First-principles data

With DFT (r2SCAN), we obtain for Hf2TiVO8 (space group Pmm2) (-1.6% [010] uniaxial strain) a magnetic moment of 0.08 Bohr magnetons per atom.
With PET-OMAD-S (machine-learned potential), we obtain for Zn4C (space group Pm-3m) a lowest optical-branch frequency at the BZ center (negative for an imaginary mode) of -57.87 cm^-1.
Calculations on HIrS2 (space group Pmn2_1) with evGW0@r2SCAN (remark: doubtful) yield a reflectivity R(λ = 589 nm) of 35.92 %, an index of refraction n for 589 nm light of 3.932 and a 589 nm extinction coefficient of 0.468.
Calculations on Pb4BiSbBr2 (space group P-1) with TASK yield a calculated E_gap of 0.00 eV.
With hybrid DFT (HSE06), we obtain for Zn3Pb2S4Se (space group I-4m2) (on the lattice of Zn3Hg2S4Se) a calculated E_gap of 0.34 eV.
Calculations on Ir2Ni2Cu2AlGa5 (space group I4mm) with DFT (PBEsol) yield a DOS near EF (about ±0.4 eV) of 0.316 states/eV per atom.
With DFT (PBEsol), we obtain for MgIn2S3 (space group P-3m1) (lattice fixed to that of MgY2S3) a DOS near EF (about ±0.2 eV) of 0.367 states/eV per atom, a polycrystalline shear modulus in the Voigt-Reuss-Hill approximation of 31.52 GPa, a Hill-averaged Young's modulus of 83.99 GPa, an elastic constant C11 of 122.8 GPa, an elastic constant C12 of 54.16 GPa and an elastic constant C13 of 69.42 GPa.
With DFT (r2SCAN), we obtain for FePd2Ni (space group P2/m) a calculated E_gap of 0.00 eV.
Calculations on HgZn4S2Se3 (space group R3m) with TASK yield a calculated direct band gap of 1.940 eV.
Calculations on HfTiIr4Zn2 (space group I-4m2) (biaxially strained by +0.8% in the (001) plane) with DFT (r2SCAN) yield a cell length a of 6.223 Å, a cell length c of 12.33 Å, a mass density of 15.67 g/cm³, a nearest-neighbor distance averaged over all atoms of 2.663 Å, a d_min(Zn–first shell) of 2.652 Å and a first-shell Zn bond distance (max.) of 3.141 Å.
With DFT (PBEsol), we obtain for CuNbO3 (space group P2_1/c) a threshold energy for strong absorption (10 per micrometer) of 1.531 eV, a reflectivity R(λ = 589 nm) of 36.32 %, an index of refraction n for 589 nm light of 3.275, an index of refraction n for 193 nm light of 1.910 and a 193 nm extinction coefficient of 1.473.
Calculations on MgZrZn (space group P4/nmm) with DFT (PBEsol) yield an E_f of -0.13 eV/atom.
Calculations on BiN2F5 (space group Immm) with HSE06+D3 yield a calculated direct band gap of 4.692 eV.
With SevenNet-l3i5 (machine-learned potential), we obtain for CrCo2CuN (space group P4/mmm) an elastic constant C44 of 49.53 GPa, a ν_VRH of 0.349, a vL (polycrystal) of 6.513 km/s, a speed of sound (shear waves, polycrystal) of 3.136 km/s and a ΘD (elastic) of 480.0 K.
With HISS, we obtain for Cu2NiSn (space group P4/mmm) a calculated E_gap of 0.00 eV.
With DFT (r2SCAN), we obtain for Cd5S3Te2 (space group Imm2) (biaxially strained by +0.75% in the (010) plane) a cell volume per atom of 29.2 Å³ per atom.
With hybrid DFT (HSE06), we obtain for PdSiS (space group Pca21) an average electron effective mass of 0.19 m_e.
With hybrid DFT (HSE06), we obtain for HfO2 (space group Pbcn) (-0.75% uniaxial strain along [001]) a calculated direct band gap of 6.450 eV, an energy relative to the unstrained structure of 0.572 meV atom⁻¹ and a uniaxial stress σ (positive in tension) of -1.796 GPa. As measured, unstrained HfO2 (monoclinic, P21/c) has a smallest direct gap of 5.61 eV (powder, 300 K, diffuse reflectance).
With MACE-MPA-0 (machine-learned potential), we obtain for W3MoGe2Si6 (space group Pm) (+2% [010] uniaxial strain) a cell volume per atom of 14.1 Å³ per atom.
With hybrid DFT (HSE06), we obtain for Pb4SnSTe4 (space group I4mm) a calculated direct band gap of 0.551 eV.
Calculations on Sn3Cd4SeTe6 (space group C2/m) with PET-OMat-S (machine-learned potential) yield a bulk elastic modulus of 40 GPa.
With DFT (PBEsol), we obtain for Au4Al4TeSe7 (space group Pm) an average electron effective mass of 0.39 m_e.
With DFT-LDA, we obtain for C12H9NOS2 (space group P2_1/c) (at p = 2 GPa) (remark: doubtful: the cell isn't fully relaxed) a hole effective mass (harmonic mean over directions) of 1.313 m_e.
Calculations on CS2 (carbon disulfide) (space group Pnma) (at p = 1.5 GPa) with rVV10 yield a cell volume per atom of 22.2 Å³ per atom.